Q: What does DFT (r2SCAN) give for Ca2FeCu2ZnAs4 in P3m1?
A: The atomic volume is 19.7 Å³/atom.

Q: What does r2SCAN+U give for the ruthenium vanadium oxide RuV2O6 in P-1, no. 2?
A: The atomic volume is 10.1 Å³/atom.

Q: What does r2SCAN+rVV10 give for BiGeSe4 in P63/mmc, no. 194?
A: The atomic volume is 25.3 Å³/atom.

Task: estimate the r2SCAN+U result for Ni2P2O7 in P-31m, no. 162.
Answer: atomic volume 11.7 Å³/atom
In the lab, Ni2P2O7 (P21/c) shows a volume of 10.71 Å³/atom (diffraction).

Q: What does DFT (r2SCAN) give for the niobium manganese carbide Nb3MnC in Cm, no. 8?
A: The atomic volume is 15.5 Å³/atom.

Task: estimate the r2SCAN+U+rVV10 result for the cobalt thorium chloride CoThCl6 in P42/mcm, no. 132.
Answer: atomic volume 31.9 Å³/atom

Task: estimate the DFT (r2SCAN) result for GeTaN3 in C2/m.
Answer: atomic volume 12.6 Å³/atom

Q: What does r2SCAN+U give for GeRuO4 in P21/c?
A: The atomic volume is 10.0 Å³/atom.

Task: estimate the DFT (r2SCAN) result for the indium gallium aluminum oxide InGa2AlO6 in C2, no. 5.
Answer: atomic volume 11.1 Å³/atom

Q: What does DFT (r2SCAN) give for Pt9Si in P4/nmm?
A: The atomic volume is 15.3 Å³/atom.

Q: What does DFT (r2SCAN) give for the zirconium molybdenum cobalt silicide Zr3Mo2Co2Si2 in Pnma, no. 62?
A: The atomic volume is 15.9 Å³/atom.

Q: What does DFT (r2SCAN) give for the cobalt arsenide CoAs2 in Pa-3, no. 205?
A: The atomic volume is 15.6 Å³/atom.
Experimentally, CoAs2 (P21/c) has a volume of 15.42 Å³/atom (diffraction).

Task: estimate the r2SCAN+rVV10 result for the barium bismuth arsenide Ba3BiAs in Cmcm, no. 63.
Answer: atomic volume 43.5 Å³/atom

Task: estimate the r2SCAN+rVV10 result for NiAs2S4 in P21/m.
Answer: atomic volume 21.4 Å³/atom

Q: What does DFT (r2SCAN) give for the gallium hafnium oxide GaHf2O4 in Cm, no. 8?
A: The atomic volume is 14.3 Å³/atom.

Task: estimate the r2SCAN+rVV10 result for La3GaP4 in Cmc21.
Answer: atomic volume 25.9 Å³/atom

Task: estimate the r2SCAN+rVV10 result for the indium tin antimonide InSnSb in P3m1, no. 156.
Answer: atomic volume 28.8 Å³/atom

Q: What does r2SCAN+U give for VO2(M1)?
A: The atomic volume is 9.8 Å³/atom.
As measured, it has a volume of 9.84 Å³/atom (diffraction).

Task: estimate the DFT (r2SCAN) result for the strontium zinc oxide Sr3Zn2O5 in Cmcm, no. 63.
Answer: atomic volume 15.4 Å³/atom

Q: What does r2SCAN+rVV10 give for GeTeSe4 in C2/m, no. 12?
A: The atomic volume is 27.6 Å³/atom.

Task: estimate the r2SCAN+rVV10 result for rock salt ScS.
Answer: atomic volume 17.5 Å³/atom
Experimentally, it has a volume of 17.23 Å³/atom (diffraction).

Task: estimate the r2SCAN+rVV10 result for TaNb2Te5 in C2/m.
Answer: atomic volume 26.6 Å³/atom

Q: What does DFT (r2SCAN) give for the Y-V-Co compound YVCo3 in P-3m1, no. 164?
A: The atomic volume is 15.6 Å³/atom.

Q: What does r2SCAN+rVV10 give for the lithium zinc scandium sulfide LiZn2ScS4 in Pmn21, no. 31?
A: The atomic volume is 20.8 Å³/atom.